Simulation summary

According to HSE06, tetragonal MnTe (#119) (at 6 GPa) has a net moment of 0.00 μB/atom.
At the GFN1-xTB (tight binding) level, monoclinic ordered Ge0.625Si0.375 (#8) (+3% biaxial strain in the (001) plane) (remark: doubtful: the gap is so narrow that the bands may be crossed or inverted) shows a theoretical band gap of 0.05 eV.
According to PET-OMAD-S (machine-learned potential), AuInSn (Amm2) has a volume of 24.0 Å³/atom.
At the MACE-MPA-0 (machine-learned potential) level, cubic AuAlGa (#216) shows a shear modulus (Hill average) of 26.74 GPa, a Young's modulus (Hill average) of 72.73 GPa, an elastic constant C11 of 110.0 GPa, an elastic constant C12 of 74.77 GPa, an elastic constant C44 of 35.35 GPa and a Poisson's ratio (Hill average) of 0.360.
According to PET-MAD-S 1.6 (machine-learned potential), hexagonal ZnS (#181) has an energy relative to the zinc blende structure of 182.2 meV/atom.
At the PBE+D3(BJ) level, trigonal Hf2ZrSSe5 (#156) (-1.6% biaxial strain in the (0001) plane) shows a lowest optical phonon at the zone centre (negative if imaginary) of 20.66 cm⁻¹.
At the HSEsol level, wurtzite SiC (started as wurtzite) shows a theoretical band gap of 3.10 eV. As measured, SiC (P63mc) has a band gap of 3.3 eV (2H, 298 K, indirect, approximate).
According to LDA+SOC, a 2D sheet of TaS2 (+2% biaxial strain in its plane) has a density of states within about 0.2 eV of the Fermi level of 0.737 states/eV per atom.
According to PBEsol, orthorhombic Mn2CoNi (#47) (-2% biaxial strain in the (001) plane) has a net moment of 0.00 μB/atom.
According to PBE, a 2D sheet of ordered TiTe1.5S0.5 (-1.5% biaxial strain in its plane) has a density of states within about 0.2 eV of the Fermi level of 0.660 states/eV per atom.
According to PET-MAD-S 1.6 (machine-learned potential), monoclinic BiTaSe4 (#15) (remark: doubtful: it relaxed to a cell whose proportions differ from the given one's by over 8%) has a volume of 29.3 Å³/atom.
At the SevenNet-0 (machine-learned potential) level, tetragonal ordered Hf0.5Zr0.5N (#123) shows a volume of 12.0 Å³/atom.
At the SCAN level, orthorhombic KLaHf2O6 (#38) (remark: doubtful: it includes the strain energy of another functional's geometry) shows an energy of formation of -3.66 eV/atom.
According to PET-MAD-S 1.6 (machine-learned potential), trigonal Al2GeGa5 (#156) has an elastic constant C11 of 73.16 GPa, an elastic constant C12 of 44.30 GPa, an elastic constant C13 of 42.32 GPa, an elastic constant C33 of 85.17 GPa and an elastic constant C44 of -2.36 GPa.
At the TPSS level, cubic AlP shows a bulk modulus of 86 GPa. Experimentally, it has a bulk modulus of 95 GPa.
At the PBEsol level, orthorhombic GeSiCSn (#31) (+1% uniaxial strain along [001]) shows a lattice constant a of 3.719 Å, a lattice constant b of 7.376 Å, a lattice constant c of 5.324 Å, a density of 5.264 g/cm³, a mean distance to the nearest neighbour of 2.082 Å and a shortest distance from C to its first shell of neighbours of 1.881 Å.
According to RPBE, C14 TaCo2 (spins ferromagnetic) (remark: doubtful: it includes the strain energy of another functional's geometry) has an energy of formation of -0.19 eV/atom.
At the r2SCAN level, full-Heusler MnCo2Si shows a density of states within about 0.2 eV of the Fermi level of 0.273 states/eV per atom, a mean Fermi velocity of 5.816 10⁵ m/s, a spin polarisation near the Fermi level of 98.91 %, a shear modulus (Hill average) of 128.9 GPa, a Young's modulus (Hill average) of 327.5 GPa and an elastic constant C11 of 355.1 GPa.
At the PBE level, Hf2Zr2CN3 (R-3m) (+3% biaxial strain in the (0001) plane, other dimensions held) shows a mean distance to the nearest neighbour of 2.313 Å, a shortest distance from C to its first shell of neighbours of 2.337 Å and a longest distance from C to its first shell of neighbours of 2.337 Å.
At the PW91 level, tetragonal Ba3HfNb2O9 (#123) shows a theoretical band gap of 0.00 eV.
At the PET-MAD-S 1.6 (machine-learned potential) level, trigonal ordered In0.5Ga0.5As0.5Sb0.5 (#156) shows a volume of 28.7 Å³/atom.
According to MACE-MPA-0 (machine-learned potential), cubic Ba2YNbO6 (#225) (-4.5% uniaxial strain along [111], other dimensions held) (remark: without LO-TO splitting) has a top optical phonon of 822 cm-1. Experiment gives unstrained Ba2YNbO6 (Fm-3m) a highest zone-centre phonon of 806 cm⁻¹ (powder, Raman).
At the PBEsol level, tetragonal Ba2S3 (#109) (+4.5% uniaxial strain along [001]) shows a lowest optical phonon at the zone centre (negative if imaginary) of 33.08 cm⁻¹, a mean electronic relative permittivity of 5.622 and a long-wavelength refractive index (mean over directions) of 2.371.
According to PBEsol, Pb2STe (Pmm2) (+3% biaxial strain in the (100) plane) (remark: doubtful: the gap is so narrow that the bands may be inverted) has a mean electron mass of 0.21 m_e.
At the PBEsol level, trigonal Sr3Hf2SnO9 (#164) (remark: doubtful) shows a hole mass (harmonic mean over directions) of 1.158 m_e.
According to vdW-DF-C09, hexagonal InBN2 (#187) has a theoretical band gap of 0.00 eV.
According to r2SCAN, TiTaMo2 (P4/mmm) has a density of states within about 0.2 eV of the Fermi level of 1.237 states/eV per atom and a mean Fermi velocity of 4.568 10⁵ m/s.
At the WC level, rhombohedral BiTiO3 (#167) (remark: doubtful: it includes the strain energy of another functional's geometry) shows an energy of formation of -2.09 eV/atom.
At the optB88-vdW level, orthorhombic ordered Cu3Sn0.5Si0.5 (#25) shows a density of states within about 0.2 eV of the Fermi level of 0.254 states/eV per atom.
At the PBE level, trigonal Ti2NbAlC2 (#156) (at 6 GPa) shows a change in volume of -3.279 %.
According to rSCAN, rhombohedral Sc2GeHfO6 (#148) (at 3 GPa) has a theoretical band gap of 2.78 eV.
According to PET-OMat-S (machine-learned potential), HgMnS2 (Cm) (remark: doubtful) has a bulk modulus of 53 GPa.